Calculated properties

With r2SCAN+rVV10, we obtain for hexagonal TiPBr (P-6m2, hexagonal) ((0001) plane strained biaxially by -1.5%) a volume of 22 Å³ per atom.
Calculations on CoNiAl2 (Pm) (-0.8% biaxial strain in the (001) plane) with GGA-PBEsol yield a volume of 12 Å³ per atom.
Calculations on Rb4PCl (P-6m2) (at 2 GPa) with PET-OMat-S (machine-learned potential) yield a volume of 33 Å³ per atom.
With SevenNet-0 (machine-learned potential), we obtain for RuNi (R-3m) a volume of 13 Å³ per atom.
Calculations on tetragonal Ni2AsBr (P-4m2, tetragonal) with AM05+U yield a volume of 18 Å³ per atom.
With GGA-PBE, we obtain for orthorhombic In2Ga3P4As (Imm2, orthorhombic) a volume of 24 Å³ per atom.
With GGA-PBE, we obtain for ellisite (Tl3AsS3) (at p = 6 GPa) a volume of 24 Å³ per atom. When Tl3AsS3 (R3m) at ambient pressure is measured, the volume is 26.41 Å³/atom (diffraction).
Calculations on InGaAlAs3 (Imm2) (-0.5% uniaxial strain along [010]) with PET-OMat-S (machine-learned potential) yield a volume of 25 Å³ per atom.
Calculations on B2 AlIr with r2SCAN+SOC yield a volume of 13 Å³ per atom.
Calculations on monoclinic hafnia with optB88-vdW yield a volume of 12 Å³ per atom. Measurements on it find a volume of 11.53 Å³/atom (diffraction).
Calculations on zinc-blende manganese mononitride ((110) plane strained biaxially by -2%) with PET-OMat-S (machine-learned potential) yield a volume of 10 Å³ per atom.
Calculations on hexagonal GaLuO3 (P63/mmc, hexagonal) with MACE-MPA-0 (machine-learned potential) yield a volume of 13 Å³ per atom.
With GGA-PBEsol, we obtain for Co2NiAg (Pmm2) a volume of 12 Å³ per atom.
Calculations on orthorhombic tridymite (silicon dioxide) (C2221, orthorhombic) (-1.5% [010] uniaxial strain) with non-SCC DFTB (tight binding) yield a volume of 14 Å³ per atom. Measurements on unstrained SiO2 (C2221) find a volume of 15.08 Å³/atom (diffraction).
Calculations on CdZnO2 (P-4m2) with r2SCAN+rVV10 yield a volume of 14 Å³ per atom.
Calculations on orthorhombic MgPtZn (Imma, orthorhombic) with SevenNet-l3i5 (machine-learned potential) yield a volume of 17 Å³ per atom.